Q: What does BLYP give for α-nickel sulphide (P6_3/mmc)?
A: The theoretical band gap is 0.00 eV.
Measurements on it find a band gap of 0.15 eV (hexagonal NiAs-type, low-temperature phase, single crystal, optical reflectivity).

Q: What does HSE06@PBE give for Zr2SrBaO6 (P4/mmm)?
A: The theoretical band gap is 5.10 eV.

Q: What does PBE0 give for YGaAlN3 (P3m1) (on the lattice of YScAlN3)?
A: The theoretical band gap is 2.88 eV.

Task: estimate the HSE06@PBE result for AuRbC2N2 (R-3).
Answer: theoretical band gap 4.25 eV

Q: What does DFT-PBEsol give for Al2Ga (I4/mmm) (+1.6% uniaxial strain along [100])?
A: The theoretical band gap is 0.00 eV.

Task: estimate the PBE+D3(BJ) result for rock-salt LiBr (Fm-3m).
Answer: theoretical band gap 5.23 eV
Experimentally, it has a band gap of 7.6 eV.

Task: estimate the DFT (r2SCAN) result for TaVBa2O6 (P4/mmm).
Answer: theoretical band gap 0.00 eV

Task: estimate the HSE06@PBE result for SiC (P63/mmc).
Answer: theoretical band gap 1.41 eV
When SiC (4H, P63mc) is measured, the band gap is 3.23 eV (300 K).

Task: estimate the WC result for cubic double perovskite OsCdBa2O6 (at 3 GPa).
Answer: theoretical band gap 0.00 eV

Q: What does hybrid DFT (HSE06) give for Al3As2Sb (P3m1) (on the lattice of Ga3As2Sb)?
A: The theoretical band gap is 1.24 eV.

Task: estimate the r2SCAN+D3(BJ) result for NbTaSe2Te2 (P3m1).
Answer: theoretical band gap 0.00 eV

Task: estimate the DFT-PBEsol result for MoSnS3Te (P3m1).
Answer: theoretical band gap 0.00 eV

Q: What does DFT (r2SCAN) give for SnMg2SiO6 (R3) (+3% biaxial strain in the (0001) plane, other dimensions held)?
A: The theoretical band gap is 3.83 eV.

Task: estimate the HSE06@PBE result for In2AlGaN4 (Pm).
Answer: theoretical band gap 1.62 eV

Task: estimate the DFT-PBEsol result for ordered CdS0.5Se0.5 (R-3m) (at 0.5 GPa).
Answer: theoretical band gap 0.00 eV

Q: What does HSE06@PBE give for InYCa2Te5 (P2_1)?
A: The theoretical band gap is 1.49 eV.

Task: estimate the DFT (LDA) result for 2H-stannic sulfide (P-3m1) (-2% uniaxial strain along [11-20]).
Answer: theoretical band gap 1.03 eV
Measurements on unstrained SnS2 (hexagonal, P-3m1) find a band gap of 2.3 eV.

Task: estimate the r2SCANh result for Li3VO4 (Pmn21) (+0.75% biaxial strain in the (001) plane).
Answer: theoretical band gap 5.29 eV
Experiment gives unstrained Li3VO4 (Pmn21) an optical gap of 3.87 eV (single crystal, UV-visible transmission edge).

Task: estimate the HSE06@PBE result for PbZnSeTe (R3m).
Answer: theoretical band gap 0.72 eV

Task: estimate the PBE0@PBE result for ordered Sn0.5Si0.5C (R3m) (on the lattice of PbSiC2).
Answer: theoretical band gap 2.40 eV

Task: estimate the r2SCAN0 result for PtS2 (platinum disulphide) (P-3m1) (-1.6% biaxial strain in the (0001) plane).
Answer: theoretical band gap 1.40 eV
In experiments on unstrained PtS2 (P-3m1), the band gap is 0.95 eV.

Task: estimate the DFT (LDA) result for Mg3Cd2ZnSe6 (P1) (P1 order with 50% unlike pairs).
Answer: theoretical band gap 1.33 eV

Task: estimate the DFT-PBEsol result for TaLi5O5 (C2/m) (+1.6% uniaxial strain along [100]).
Answer: theoretical band gap 3.75 eV

Q: What does DFT-PBE give for PtNi3Si4 (Pm) (-2.4% biaxial strain in the (001) plane)?
A: The theoretical band gap is 0.00 eV.